## HgCdSBr (Cmmm)
optB88-vdW results
volume: 28 Å³/atom

## alpha-CdSO4 (Pmn21)
DFT-LDA results
volume: 12 Å³/atom
experiment: volume 12.12 Å³/atom (diffraction)

## EuGe2-type SrGe2
revTPSS results
volume: 25 Å³/atom
experiment: volume 25.11 Å³/atom (diffraction)

## ε-TeI4
HSEsol results
volume: 43 Å³/atom

## B3 BeS
RPBE results
volume: 15 Å³/atom

## B33 ZrPt
SCAN results
volume: 19 Å³/atom
experiment: ZrPt (Pm-3m): volume 18.13 Å³/atom (diffraction)

## Lu5Si3 (P63/mcm)
r2SCAN+D3 results
volume: 22 Å³/atom
experiment: volume 22.35 Å³/atom (diffraction)

## sigma-phase Ta2Al
PET-OMat (a learned potential that was trained on PBE), at its own relaxed structure and not DFT's results
volume: 17 Å³/atom